Computed values

Task: estimate the PET-OMat-S (machine-learned potential) result for Li2NiW2O8 (P-1).
Answer: volume per atom 10.8 Å^3/atom
When Li2NiW2O8 (P-1) is measured, the volume is 10.34 Å³/atom (diffraction).

Q: What does r²SCAN give for K3Cu3As2 (R-3m, no. 166) ((0001) in-plane biaxial strain of -3%)?
A: The volume per atom is 23.5 Å^3/atom.

Q: What does GGA-PBEsol give for ordered Hf0.75Zr0.25O2 (P-4m2, no. 115)?
A: The volume per atom is 10.9 Å^3/atom.

Task: estimate the PET-MAD-S 1.6 (machine-learned potential) result for WTi3O8 (P2/m) (at 7.5 GPa).
Answer: volume per atom 10.3 Å^3/atom